Compound & Symmetry & Case & experimental value & Method & Remark & Result \\
\hline
InAl7N2P6 & Pmm2, orthorhombic & -2.4% [010] uniaxial strain & - & DFT-r2SCAN & - & volume 17.9 Å³ per atom \\
In2SSe2 & Immm, orthorhombic & - & - & PET-OMat-S (machine-learned potential) & - & lowest optical phonon at the zone centre (negative if imaginary) -55.57 cm⁻¹ \\
brannerite-type ZnV2O6 & - & ε_biax = -3% in the (010) plane & unstrained ZnV2O6 (C2): volume = 11.07 Å³/atom (diffraction) & DFT-PBEsol & - & volume 10.4 Å³ per atom \\
Ta3NbW2C3 & P3m1, trigonal & P3m1-ordered, unlike-pair fraction 25% & - & DFT (LDA) & doubtful: it includes the strain energy of another functional's geometry & energy relative to the P3m1 order with 0% unlike pairs -16.23 meV/atom \\